| compound | space group | system | theory | remark | result | measured |
|---|---|---|---|---|---|---|
| marcasite FeTe2 | Pnnm | (110) surface, 11.9 Å film | PBEsol | doubtful | DOS within ~0.2 eV of E_F 0.842 states/eV per atom | - |
| graphite (C) | P63/mmc | isolated sheet, 1-layer slab | LDA | - | work function Φ 4.49 eV | C (graphene, P63/mmc): work function = 4.6 eV (monolayer) |
| SnGeH | - | isolated sheet, H → F in the outermost H layer | PBE | doubtful | work function Φ 6.81 eV | - |
| Pb2SnCd2S5 | R3m | - | LDA | - | calculated electronic band gap 0.49 eV | - |
| hexagonal Ru3Ni | P-6m2 | point defect Mn_Ni, +1% (0001) epitaxial strain, dopant fraction 1/9 | r2SCAN | - | DOS within ~0.4 eV of E_F 0.966 states/eV per atom; spin polarization around the Fermi energy -10.10 %; net μ_spin per cell 6.094 μB; max. atomic spin moment m_s 3.539 μB | - |
| delta-MoN | P63mc | point defect O_i[0], calculated in a cell of 32 atoms | LDA | - | largest displacement of a host atom 0.422 Å | - |
| trigonal CrAsBr | P3m1 | point defect Se_Br, 1-in-9 replacement | MACE-MPA-0 (machine-learned potential) | doubtful: it includes the strain energy of another functional's geometry | substitutional energy 0.77 eV | - |
| W4FeCoB4 | C2/m | - | PBE | - | calculated electronic band gap 0.00 eV | - |